Calculated properties

| Compound | Symmetry | Case | Method | Result | experimental value |
|---|---|---|---|---|---|
| orthorhombic N₁₀Ta₃V₃ | Amm2, #38 | (001)-plane biaxial strain: +0.5% | r2SCAN | unit-cell edge length a 10.01 Å; b lattice parameter 3.854 Å; c-axis lattice parameter 9.825 Å; calculated density 7.319 g cm⁻³; mean NN distance 1.906 Å; minimum distance from Ta to its nearest neighbors 1.992 Å | - |
| monoclinic C₂H₆Cd | P2₁/c, #14 | - | r2SCAN+D3(BJ) | unit-cell edge length a 3.823 Å; b lattice parameter 7.099 Å; c-axis lattice parameter 7.549 Å; calculated density 2.590 g cm⁻³; mean NN distance 1.207 Å; conventional-cell β 116.9 ° | a = 7.483 Å (single crystal, 150 K, single-crystal X-ray diffraction, on the paper's own axes) |
| cubic AlRu₇ | Fm3̄m, #225 | - | r2SCAN | unit-cell edge length a 7.586 Å; calculated density 11.18 g cm⁻³; mean NN distance 2.682 Å; minimum distance from Ru to its nearest neighbors 2.682 Å; longest Ru bond length in the first coordination shell 2.682 Å | - |
| Pt5Se9Te | Cm | -1.2% uniaxial strain along [001] | r2SCAN+D3(BJ) | unit-cell edge length a 12.34 Å; b lattice parameter 3.783 Å; c-axis lattice parameter 13.87 Å; calculated density 9.468 g cm⁻³; mean NN distance 2.520 Å; minimum distance from Pt to its nearest neighbors 2.505 Å | - |
| tetragonal Ge₂NbSc₂Ti | P4̄m2, #115 | (001)-plane biaxial strain: +1.5% | r2SCAN | unit-cell edge length a 3.971 Å; c-axis lattice parameter 7.292 Å; calculated density 5.428 g cm⁻³; mean NN distance 2.798 Å; minimum distance from Sc to its nearest neighbors 2.857 Å; longest Sc bond length in the first coordination shell 2.867 Å | - |
| rhombohedral C₅TiV₄ | R3̄m, #166 | (0001)-plane biaxial strain: +2% | r2SCAN | unit-cell edge length a 3.014 Å; c-axis lattice parameter 35.82 Å; calculated density 5.510 g cm⁻³; mean NN distance 2.099 Å; minimum distance from C to its nearest neighbors 2.077 Å; longest C bond length in the first coordination shell 2.148 Å | - |
| tetragonal Fe₂MoPt₃ | P4/mmm, #123 | (001)-plane biaxial strain: -0.8% | PBEsol | unit-cell edge length a 2.680 Å; c-axis lattice parameter 11.53 Å; calculated density 15.90 g cm⁻³; mean NN distance 2.665 Å; minimum distance from Fe to its nearest neighbors 2.651 Å; longest Fe bond length in the first coordination shell 2.686 Å | - |
| triclinic Os₂SSb₂Te | P1̄, #2 | ε_[010] = -1.2%, uniaxial | r2SCAN | unit-cell edge length a 6.401 Å; b lattice parameter 6.399 Å; c-axis lattice parameter 6.513 Å; calculated density 10.56 g cm⁻³; mean NN distance 2.508 Å; minimum distance from Os to its nearest neighbors 2.370 Å | - |